DFT results

Calculations on TiV₄W (F4̄3m, no. 216) (+2% (001) biaxial strain) with r2SCAN yield an atomic volume of 14 A^3/atom.
Calculations on D022 VNi₃ (I4/mmm, no. 139) (-1.5% (001) biaxial strain) with MEAM (force field) yield an atomic volume of 12 A^3/atom. In experiments on unstrained VNi3 (I4/mmm), the volume is 11.14 Å³/atom (diffraction).
Calculations on InScAu₂Si₂ (P6̄m2, no. 187) with HSE06 yield an atomic volume of 18 A^3/atom.
With PBEsol, we obtain for Mg₃Zr₂Ru (P4/mmm, no. 123) an atomic volume of 20 A^3/atom.
With PBEsol, we obtain for RuNi₂Cu (P6̄m2, no. 187) (-0.5% (112̄0) biaxial strain) an atomic volume of 11 A^3/atom.
With r2SCAN, we obtain for MgCdSn₂P₂As₂ (P1, no. 1) ([100] axis strained uniaxially by +3%) an atomic volume of 27 A^3/atom.
With HSE03+SOC, we obtain for SrCaHf₂O₆ (Imm2, no. 44) an atomic volume of 13 A^3/atom.
Calculations on Rb₂OsO₂F₄ (C2/m, no. 12) with SevenNet-l3i5 (machine-learned potential) yield an atomic volume of 17 A^3/atom.
Calculations on NbMoPtAl5 (Pmm2) with rMS-RPBEl yield an atomic volume of 15 A^3/atom.
Calculations on Cd₂Zn₂S₃Te (R3m, no. 160) (-2% (0001) biaxial strain) with r²SCAN+D4 yield an atomic volume of 24 A^3/atom.
Calculations on Ca₄AsSeSCl (I4̄m2, no. 119) ([100] axis strained uniaxially by -1%) with PET-MAD-S 1.6 (machine-learned potential) yield an atomic volume of 25 A^3/atom.
Calculations on SrRhSi₃ (I4mm, no. 107) with HSE06 yield an atomic volume of 18 A^3/atom.
Calculations on SrGeS2 (Pm) with WC yield an atomic volume of 23 A^3/atom.
With LDA, we obtain for LuSbSe (I4/mmm, no. 139) an atomic volume of 23 A^3/atom.
Calculations on Ba2Al3InO8 (P3) with MACE-MPA-0 (machine-learned potential) yield an atomic volume of 17 A^3/atom.
With N12, we obtain for Sc₂ZrZnN (P4/mmm, no. 123) an atomic volume of 17 A^3/atom.
Calculations on ordered Mg₀.₅Cd₀.₅O (C2/c, no. 15) with r2SCAN yield an atomic volume of 12 A^3/atom.
With r²SCAN-L, we obtain for Pd₄SnBi (F4̄3m, no. 216) an atomic volume of 19 A^3/atom.
Calculations on YbHgSn (P6₃mc, no. 186) (-2% (0001) biaxial strain) with r²SCAN+SOC yield an atomic volume of 25 A^3/atom.
Calculations on MgZn3O4 (Cmmm) (-2.4% uniaxial strain along [100]) with PET-MAD-S 1.6 (machine-learned potential) yield an atomic volume of 10 A^3/atom.
Calculations on TaV₃Ga₂C₂ (P3m1, no. 156) with r²SCAN+SOC yield an atomic volume of 12 A^3/atom.
With LDA, we obtain for LiLa2C3O9F (P-6m2) an atomic volume of 11 A^3/atom.
Calculations on Pb4Bi2O (I4/mmm) with vdW-DF-cx yield an atomic volume of 29 A^3/atom.
Calculations on TiNiGe (Pnma) with HISS yield an atomic volume of 13 A^3/atom.
Calculations on Ti₂MoAl₃ (P2/m, no. 10) with r²SCAN+D3(BJ) yield an atomic volume of 15 A^3/atom.
Calculations on CaAuCuGe₂ (I4̄m2, no. 119) with SG4 yield an atomic volume of 18 A^3/atom.
With PBEsol, we obtain for LaHfPt₂Ge₂ (P3̄m1, no. 164) an atomic volume of 19 A^3/atom.
With LDA, we obtain for MgPt6Sn (P4/mmm) an atomic volume of 15 A^3/atom.
Calculations on Ti2Mo (C2/m) with r2SCAN yield an atomic volume of 16 A^3/atom.
With HSE06, we obtain for ScTiAl₆ (P6̄m2, no. 187) an atomic volume of 16 A^3/atom.
With r2SCAN, we obtain for SnHgS₂ (P3m1, no. 156) an atomic volume of 28 A^3/atom.
With r2SCAN, we obtain for SnPb₃STeSe₂ (Pmm2, no. 25) ([100] axis strained uniaxially by +1%) an atomic volume of 30 A^3/atom.